Calculated properties

tetragonal MoNb4Ta4 (space group I4/mmm) by PET-OMAD-S (machine-learned potential) -> bulk modulus K 168 GPa
LaPdAg2In4 (space group R-3m) by MACE-MPA-0 (machine-learned potential) -> bulk modulus K 61 GPa
tetragonal ordered ZnS0.4Se0.2Te0.4 (space group I-4m2) by Stillinger-Weber (force field) -> bulk modulus K 86 GPa
tetragonal PbAlZn4Y4 (space group P4/m) by PET-OMat-S (machine-learned potential) -> bulk modulus K 62 GPa
tetragonal ZnMoNb2 (space group P4/mmm) by PET-OMat-S (machine-learned potential) -> bulk modulus K 163 GPa
MoFe4 (space group I4/m) by DFT-PBEsol -> bulk modulus K 231 GPa
NbRuNiAl (space group F-43m) by SG4 -> bulk modulus K 218 GPa
monoclinic ordered Mg0.5Cd0.25Zn0.25Se (space group Cm) by DFT-PBEsol -> bulk modulus K 52 GPa
simple cubic polonium by DFT-PBEsol -> bulk modulus K 53 GPa
α-PbO2-type germanium(IV) oxide by SevenNet-l3i5 (machine-learned potential) -> bulk modulus K 217 GPa; vs measured: bulk modulus = 256 GPa (powder, diamond-anvil X-ray diffraction)
trigonal In5AgNi2Pd2 (space group P3m1) by MACE-MPA-0 (machine-learned potential) -> bulk modulus K 84 GPa
orthorhombic CuAsSe2 (space group Pnma) by rVV10 -> bulk modulus K 40 GPa
orthorhombic RuCo4Mn (space group Amm2) by SevenNet-l3i5 (machine-learned potential) -> bulk modulus K 105 GPa
cubic Co2MnTa (space group Fm-3m) by MACE-MPA-0 (machine-learned potential) -> bulk modulus K 202 GPa
Cs2K2ZnBiSb (space group R3m) by SevenNet-0 (machine-learned potential) -> bulk modulus K 7 GPa
AuInSn (space group P42/mmc) by hybrid DFT (HSE06) -> bulk modulus K 69 GPa
tetragonal InZn2Hf3 (space group P4/mmm) by PET-OMat-S (machine-learned potential) -> bulk modulus K 102 GPa
tetragonal InPtMg (space group I4mm) by DFT-PBEsol -> bulk modulus K 108 GPa
monoclinic ordered AuInTe0.25Se1.75 (space group Pm) by MACE-MPA-0+D3(BJ) (machine-learned potential) -> bulk modulus K 27 GPa
tetragonal RhCuLaGe2 (space group I-4m2) by PET-OMAD-S (machine-learned potential) -> bulk modulus K 108 GPa
ZnMoN2 (space group P63/mmc) by DFT-PBEsol -> bulk modulus K 276 GPa
Na2TeI6 (space group R-3) by PBEsol+D3 -> bulk modulus K 17 GPa
hexagonal Nb4B7C (space group P-6m2) by hybrid DFT (HSE06) -> bulk modulus K 296 GPa
monoclinic Ir5Fe (space group Cm) by MACE-MPA-0 (machine-learned potential) -> bulk modulus K 320 GPa
tetragonal Pt5Fe4V (space group P4/mmm) by DFT-PBEsol -> bulk modulus K 236 GPa
rhombohedral HgSnS2 (space group R-3m) by DFT-PBEsol -> bulk modulus K 25 GPa
tetragonal AuBa2Sb (space group P4/mmm) by HISS -> bulk modulus K 33 GPa
orthorhombic Sc4PAsBiSb (space group Imma) by PET-OMat-S (machine-learned potential) -> bulk modulus K 73 GPa
cubic VHf (space group Pm-3m) by DFT-PBEsol -> bulk modulus K 106 GPa
rhombohedral ordered Ba0.5Sr0.5SnF6 (space group R-3m) by PET-MAD-S 1.6 (machine-learned potential) -> bulk modulus K 59 GPa
cubic MnCaF6 (space group Fm-3m) by PET-OMat-S (machine-learned potential) -> bulk modulus K 60 GPa
Y6Ni2LiCu3Al6 (space group P-6) by PET-OMat-S (machine-learned potential) -> bulk modulus K 74 GPa